formula	space group	case	theory	remark	result	observed
Lu₂Si₂O₇	P4₃2₁2, No. 96	-	r2SCAN	-	per-axis rms displacement of Lu atoms from equilibrium at 0 K 0.029 angstrom; per-axis rms displacement of Si atoms from equilibrium at 0 K 0.039 angstrom; per-axis rms displacement of O atoms from equilibrium at 0 K 0.054 angstrom	-
Mg₂Zr₅O₁₂	P1̄, No. 2	-	r2SCAN	-	effective longitudinal optical phonon frequency 74 meV	-
Mn₆OF₁₁	C2, No. 5	-	r2SCAN+U	-	lattice vibrational free energy at 50 K 45 meV/atom; lattice vibrational free energy at 100 K 43 meV/atom; lattice vibrational free energy at 200 K 30 meV/atom; lattice vibrational free energy at 298 K 8 meV/atom; lattice vibrational free energy at 600 K -100 meV/atom; lattice vibrational free energy at 1000 K -302 meV/atom	-
ZnBeTe₂	P4̄m2, No. 115	at 300 K	r2SCAN+rVV10	-	κ_L along a 23 W/m-K; κ_ph ∥ b 23 W/m-K; c-axis phonon thermal conductivity k_ph 19 W/m-K	-
CrVO4-type TiPO₄	Cmcm, No. 63	-	r2SCAN+U	without LO-TO splitting	top zone-centre optical mode 1136 cm-1	highest zone-centre phonon 1138 cm⁻¹ (single crystal, 295 K, Raman scattering)
NaCoH₂BP₂O₉	P2₁/c, No. 14	-	r2SCAN+U and HSE06	-	highest LO frequency of the IR-active modes 3592 cm-1	-
Nd₃CuSnS₇	P6₃, No. 173	-	r2SCAN	-	max. EO coefficient r_ij 1.97 pm/V; (n³r)_max 35.2 pm/V; maximum n³r/ε with ε along the applied field 2.28 pm/V	-
BiCuO₂	P2₁/m, No. 11	at 600 K	r2SCAN+rVV10	-	cutoff frequency for 50% of the phonon heat transport in 100 nm grains 45 cm-1; cutoff frequency for 90% of the phonon heat transport in 100 nm grains 210 cm-1	-
CoAl₃O₆	R3, No. 146	at 300 K	r2SCAN+U	-	cutoff frequency for 50% of the phonon heat transport 146 cm-1; cutoff frequency for 90% of the phonon heat transport 303 cm-1	-
BeZnGe2As4	I-42m	electrons	HSE06 + SOC	-	(S²σ/τ)_max at T = 600 K subject to abs(S) ≥ 100 μV/K 9.2 ×10¹⁰ W/(m K² s); (S²σ/τ)_max at T = 900 K subject to abs(S) ≥ 100 μV/K 22 ×10¹⁰ W/(m K² s)	-
Ba2SrB2S6	C2/m	-	r2SCAN+rVV10	-	highest phonon frequency ω_max 888 cm-1; highest longitudinal-optic mode frequency at the Brillouin zone centre 888 cm-1; average phonon frequency 262 cm-1; first-moment Debye temperature 503 K; widest phononic band gap 338 cm-1; ZPVE 48.7 meV/atom	-
Y2Rh3Si5	C2/c	-	r2SCAN	-	Rh–Si nearest-neighbor distance 2.36 angstrom; Y–Si nearest-neighbor distance 2.98 angstrom	-